Task: estimate the hybrid DFT (HSE06) result for the (010) surface of MoPt2Si2Ge (Pmc21) (9.3 Å film).
Answer: D(E) averaged from about 0.2 eV below to about 0.2 eV above E_F 0.363 states/eV per atom

Task: estimate the DFT (r2SCAN) result for Fr4Mg2SeS3 (Cm).
Answer: electron effective mass m* 0.25 m₀

Task: estimate the DFT (PBEsol) result for ZnInAsSe (R3m).
Answer: wavenumber of the lowest-lying optical phonon at the Brillouin zone centre (negative if imaginary) 44.65 cm-1

Q: What does DFT (PBEsol) give for Ti2Ru3Ga(110) (P4/mmm) (slab thickness = 8.6 Å)?
A: The γ_surf is 2.58 J/m2.

Task: estimate the DFT (r2SCAN) result for HfAg8 (I4/mmm).
Answer: D(E) averaged from about 0.4 eV below to about 0.4 eV above E_F 0.506 states/eV per atom

Q: What does r2SCAN+D3(BJ) give for a sheet of W4SnS10 (Cm) (2 layers)?
A: The cleavage energy is 0.43 J/m2.

Task: estimate the MACE-MPA-0 (machine-learned potential) result for the (010) surface of NbVMo2B4 (Amm2) (7.9 Å film).
Answer: γ_surf 3.39 J/m2

Task: estimate the DFT (r2SCAN) result for the (010) surface of Pd2Se3 (Pbcn) (9.8 Å film).
Answer: vacuum work function 5.54 eV

Q: What does DFT (PBEsol) give for Au7AgGa2Sb2 (I4/mmm)?
A: The D(E) averaged from about 0.4 eV below to about 0.4 eV above E_F is 0.383 states/eV per atom.

Task: estimate the HSE12 result for Sr4O3F2(001) (C2/m) (slab thickness = 15.3 Å).
Answer: conduction band minimum below the vacuum level 0.88 eV

Q: What does DFT-LDA give for an Ag substitutional on Pt in SrPtAl6 (P4/mmm) (1 out of 4)?
A: The D(E) averaged from about 0.4 eV below to about 0.4 eV above E_F is 0.292 states/eV per atom.

Q: What does hybrid DFT (HSE06) give for a sheet of PbO (P63mc) (1 layer)?
A: The conduction band minimum below the vacuum level is 1.86 eV.

Task: estimate the HISS result for CaCu2Al2(100) (I4/mmm) (slab thickness = 4.1 Å).
Answer: vacuum work function 3.47 eV

Task: estimate the v2-sregTM result for the (010) surface of CsPO2H2 (Pnma) (9.9 Å film).
Answer: calculated E_g (direct) 4.919 eV

Task: estimate the GW (G₀W₀@PBEsol) result for Cu2C2N2SeS (Pm).
Answer: calculated band-gap energy 2.92 eV

Task: estimate the DFT-LDA result for a neutral Ge-site vacancy (site 5 of 10) in Ge10Si5C (P1) (32-atom cell, chemical potentials of the pure elements) (remark: doubtful: it includes the strain energy of another functional's geometry).
Answer: E_f 2.77 eV

Task: estimate the optB88-vdW result for a Pt substitutional on Au (6-fold site) in Au7ZnIn2Sb2 (Fmmm) (1 out of 14) (remark: doubtful: it includes the strain energy of another functional's geometry).
Answer: energy of substitution -0.62 eV

Task: estimate the DFT-LDA result for Co2TlSe2(101) (I4/mmm) (slab thickness = 7.3 Å).
Answer: vacuum work function 4.33 eV

Task: estimate the DFT (r2SCAN) result for a neutral C interstitial in TaPd6Te (P4/mmm) (32-atom cell, chemical potentials of the pure elements).
Answer: E_f 2.53 eV

Q: What does DD-r2SCANH give for P substituting for In in hexagonal InGaO3 (P63/mmc) (1 in 8) (remark: doubtful)?
A: The calculated largest gap near E_F is 2.542 eV.
Measurements on undoped InGaO3 (β-Ga2O3 type, C2/m) find a band gap of 3.3 eV (approximate).

Task: estimate the DFT (PBEsol) result for a Si substitutional on Sn (site 2 of 2) in FeSn2 (Fmmm) (1 out of 24).
Answer: D(E) averaged from about 0.4 eV below to about 0.4 eV above E_F 0.540 states/eV per atom, net magnetic moment of the simulation cell (spin only) 0.000 Bohr magnetons and largest local magnetic moment (spin contribution) 1.666 Bohr magnetons

Task: estimate the hybrid DFT (HSE06) result for a neutral Cs vacancy in CsNa2Bi (R-3m) (32-atom cell).
Answer: calculated largest gap near E_F 0.418 eV and calculated electronic gap between occupied and empty levels 0.000 eV

Q: What does MS-PBEl give for a neutral As vacancy in CrCo5As (P4/mmm) (28-atom cell, from the pure elements) (remark: doubtful: it includes the strain energy of another functional's geometry)?
A: The E_f is 4.12 eV.

Task: estimate the hybrid DFT (HSE06) result for CaBiO2I(100) (I4mm) (slab thickness = 6.0 Å).
Answer: average distance from each atom to its closest neighbor 2.398 Å, separation of the film's two opposite outermost atomic planes 4.315 Å and min. internuclear distance 2.072 Å

Task: estimate the DFT (PBEsol) result for V4AlC2P (P-6m2).
Answer: wavenumber of the lowest-lying optical phonon at the Brillouin zone centre (negative if imaginary) 140.2 cm-1

Q: What does DFT (PBEsol) give for Fe9Ge (C2/m)?
A: The mean atomic volume is 11.1 Å³/atom.

Task: estimate the hybrid DFT (HSE06) result for Pt5GeP (P4/mmm).
Answer: calculated band-gap energy 0.00 eV

Q: What does DFT (PBEsol) give for Se substituting for As in Ga4As3Bi (P-43m) (1 in 12)?
A: The calculated electronic gap between occupied and empty levels is 0.000 eV.

Task: estimate the hybrid DFT (HSE06) result for Li2SrGeS4(100) (I-42m) (slab thickness = 6.5 Å).
Answer: conduction band minimum below the vacuum level 3.31 eV

Q: What does DFT (r2SCAN) give for a (100)-oriented slab of MnGe4Se5 (roughly 9 Å in thickness, outermost Ge sites occupied by Sn)?
A: The largest local magnetic moment (spin contribution) is 4.370 Bohr magnetons.

Q: What does hybrid DFT (HSE06) give for a W substitutional on Lu (site 2 of 2) in Lu2SiO5 (P2_1/c) (1 out of 8)?
A: The calculated largest gap near E_F is 2.812 eV, the calculated electronic gap between occupied and empty levels is 2.737 eV and the net magnetic moment of the simulation cell (spin only) is 3 Bohr magnetons.
When undoped Lu2SiO5 (C2/c) is measured, the optical gap is 6.6 eV (8 K).

Q: What does r2SCAN+SOC give for VGeSb (P4/nmm)?
A: The D(E) averaged from about 0.2 eV below to about 0.2 eV above E_F is 0.271 states/eV per atom.